rutile (titania), ion: H, by: interstitial, directions: 1 by a learned potential (on structures that it relaxed and DFT didn't) -> lowest barrier to long-range interstitial H migration from a machine-learned interatomic potential 0.78 eV
rhombohedral intermetallic Ni₆Cd₂TlSn₂ [R3̄m] by r²SCAN -> density 9.42 g/cm^3, decomposition energy ΔEd (compound minus competing phases) 45 meV per atom, cohesive energy of the solid 3.58 eV per atom, electronic DOS g(EF) 0.34 per eV per atom
hexagonal intermetallic SrAuAl [P6̄m2] by r²SCAN -> magnetic moment per atom 0.00 μB/atom
LiHf2O4F [Cmcm] by HSE -> E_form -3.37 eV per atom
orthorhombic indium(II) sulfide, start: r²SCAN by G₀W₀@r2SCAN -> minimum direct G0W0 band gap (r2SCAN starting point) 2.52 eV, energy difference between the lowest direct and fundamental quasiparticle gaps (G₀W₀, r²SCAN starting point) 0.57 eV; vs experiment: smallest direct gap 2.44 eV (single crystal, 300 K, optical measurements)
monoclinic lithium gadolinium bismuth oxide (Li₂Gd₄Bi₈O₁₉) [C2] by r²SCAN -> magnetic moment per atom 0.00 μB/atom
CuBe2InTe4 [I-4], interstitial H by r2SCAN+rVV10, against HSE06's band edges -> position of the defect's donor level below E_CBM 0.86 eV, acceptor CTL w.r.t. VBM 0.80 eV, deepest defect energy level (above the VBM or below the CBM, whichever is closer) 0.80 eV, formation energy of interstitial H⁺ with the Fermi level at the valence band maximum 1.24 eV
monoclinic GaBeB₃O₇ [C2/m] by HSE -> calculated energy band gap 6.32 eV
KWO3 [Pn-3], (111) surface by r²SCAN -> valence band maximum below the vacuum level 3.42 eV
2H-gallium(III) phosphide by GGA-PBEsol -> E_form -0.40 eV per atom; vs experiment: GaP (F-43m): formation enthalpy -103.2 kJ/mol (298 K, tin solution calorimetry)
SrLaGaZrO6 [Pc] by r²SCAN -> calculated energy band gap 4.91 eV
InSe [P-3m1] by vdW-DF3-opt2 -> cell volume per atom 29.4 Å³/atom
hexagonal manganese cobalt arsenide (Mn₃Co₂As₅) [P6₃/mmc], (101̄0) slab by r²SCAN -> work function Φ 4.98 eV
orthorhombic zinc beryllium telluride (ZnBe₃Te₄) [Pmn2₁], substitutional antimony on the tellurium site by the study of a defect (r2SCAN+rVV10, against HSE06's band edges, with one trapped carrier's self-interaction removed) -> mid-gap defect formation energy in the most favourable chemical-potential limit 0.22 eV
tetragonal InLi₅As₂Te [I4̄m2] by r2SCAN+rVV10 -> E_form -0.86 eV per atom
Hf6SnO13 [P-1] by HSE -> calculated smallest direct band-gap energy Eg,dir 3.39 eV
monoclinic gadolinium copper tantalum oxide (Gd₇Cu₁₆TaO₃₂) [C2] by r2SCAN+U (remark: the magnetic order is undecided) -> magnetic moment per atom 1.05 μB/atom
cubic barium zinc tungstate (Ba₂ZnWO₆) [Fm3̄m] by r²SCAN -> density 7.66 g/cm^3, decomposition energy ΔEd (compound minus competing phases) -18 meV per atom, cohesive energy of the solid 5.74 eV per atom
monoclinic trihafnium tetranitride (Hf₃N₄) [C2/m] by GGA-PBEsol -> modulus of elasticity in shear 128 GPa, modulus of elasticity 319 GPa
Zr2SbO2 [I4/mmm] by r²SCAN -> cell volume per atom 15.8 Å³/atom
rhombohedral LiGeS [R3̄m] by HSE -> calculated energy band gap 0.58 eV
rhombohedral strontium zirconium oxide (Sr₂Zr₇O₁₆) [R3̄] by r²SCAN -> cell volume per atom 12.8 Å³/atom
orthorhombic ordered Ga₀.₇₅Al₀.₂₅N [Cmc2₁] by HSE -> magnetic moment per atom 0.00 μB/atom
Ca2TaSbO7 [Imma] by r²SCAN -> cell volume per atom 12.8 Å³/atom